rhombohedral KLa2Y2In2N3 (R-3m)
functional: r²SCAN
volume: 22.5 Å^3/atom

rhombohedral MgAl2V3O8 (R-3m)
functional: r²SCAN
formation energy: -2.90 eV/atom

tetragonal Ta2VO6 (P42/mnm), (100)-oriented surface
functional: r2SCAN+rVV10
surface energy γ: 1.67 J/m2

orthorhombic CsBaAu3 (Pmma)
functional: r²SCAN
volume: 32.4 Å^3/atom

KAlTe2 (C2/c), (001) surface, against: water
functional: r2SCAN+rVV10
IE (semilocal DFT): 4.99 eV
electron affinity (semilocal DFT): 2.50 eV

BiGaHf2Ti4O16 (P2/c)
functional: r2SCAN+rVV10
magnetic moment per atom: 0.00 μ_B/atom

NaY4Th3As6Te2 (R-3m)
functional: r²SCAN
formation energy: -1.67 eV/atom

hexagonal Hf2CP (P63/mmc)
functional: r²SCAN
volume: 15.2 Å^3/atom

triclinic BaPbAl4O2(BO3)4 (P-1)
functional: r²SCAN
G-modulus: 28 GPa
tensile modulus: 71 GPa

Th2CdZnAs2N2 (Pccm)
functional: r2SCAN+rVV10
calculated energy band gap: 1.00 eV

triclinic (AsH3)(H2S)7(As4S4)4 (P1)
functional: r2SCAN+rVV10
formation energy: -0.14 eV/atom

trigonal Sr2(CN2)F2 (P-3m1), (10-11)-oriented surface
functional: band alignment in G0W0 (on r2SCAN's bands)
E_vac − E_VBM (G0W0, lowest-energy surface): 6.80 eV
G0W0 electron affinity of the most stable surface: 0.38 eV

tetragonal Ti2CO (P4/nmm)
functional: r²SCAN
volume: 10.0 Å^3/atom

Sn9As6OS2 (Cm)
functional: r²SCAN
formation energy: -0.21 eV/atom

monoclinic Ba15V32O77(AsO3)2(SeO3)15 (Pm)
functional: r²SCAN
calculated density: 4.34 g cm⁻³
atomisation energy per atom: 5.35 eV/atom

tetragonal Bi4Cu8O4S7 (I-4m2), (109)-oriented surface
functional: r2SCAN+rVV10
surface energy γ: 0.73 J/m2

monoclinic ZnBe4Se4S (P21)
functional: G0W0 with spin-orbit coupling
calculated energy band gap: 4.72 eV

orthorhombic Sc4GeS2 (Cmcm), (011)-oriented surface
functional: r²SCAN
work function Φ: 2.78 eV

La2TiIrO6 (P21/c)
functional: r²SCAN
G-modulus: 49 GPa
tensile modulus: 136 GPa

W3Mo3Te8 (R-3)
functional: rev-vdW-DF2
formation energy: -0.12 eV/atom

triclinic Mo7Si15BAsO48 (P1)
functional: r2SCAN+U
calculated density: 3.74 g cm⁻³

YAsS3 (Cmc21)
functional: rev-vdW-DF2
calculated density: 3.66 g cm⁻³
signed distance to the hull of all other phases (positive above): 79 meV per atom

tetragonal CaAu3Ga4 (P4/mmm), (112)-oriented surface
functional: r2SCAN+rVV10
surface energy γ: 0.99 J/m2

rhombohedral BSe (R-3m)
functional: vdW-DF-cx
calculated density: 4.63 g cm⁻³
signed distance to the hull of all other phases (positive above): 13 meV per atom

tetragonal Ti2Al5Ge (P-4m2)
functional: r²SCAN
volume: 15.5 Å^3/atom

monoclinic CaSbBO5 (C2/c)
functional: r²SCAN
magnetic moment per atom: 0.00 μ_B/atom

GaAl3SbAs3 (Pmm2), interstitial H
functional: r2SCAN, against HSE06's band edges
EC − ED: 0.98 eV
acceptor level above the VBM: 0.38 eV
ionisation energy of the defect's deepest level with respect to the closer band edge: 0.38 eV
formation energy of interstitial H⁺ with the Fermi level at the valence band maximum: 1.45 eV

wurtzite BP
functional: QSGW with the vertex
vertex-corrected QSGW band gap: 1.98 eV
minimum direct band gap from QSGW with vertex corrections: 3.90 eV
observed: BP (F-43m): smallest direct gap 4.25 eV (film, photo- and electroreflectance); BP (zinc blende, F-43m): band gap 2.0 eV

BaSrPdTiO6 (F-43m)
functional: r²SCAN
calculated density: 6.36 g cm⁻³
signed distance to the hull of all other phases (positive above): 53 meV per atom
atomisation energy per atom: 5.47 eV/atom

InAsO4 (Pbcn)
functional: r²SCAN
G-modulus: 89 GPa
tensile modulus: 230 GPa

Nb11VSi11B (Imm2)
functional: r²SCAN
remark: the magnetic order is undecided
maximum local magnetic moment: 0.29 μ_B
Js: 0.01 T
Fermi-level spin polarization magnitude: 6 %
magnetic energy difference ΔE = E_other − EFM (lowest-energy other order): -1 meV per magnetic atom

orthorhombic TlVO3 (Pbcm)
functional: r2SCAN+U+rVV10
volume: 16.1 Å^3/atom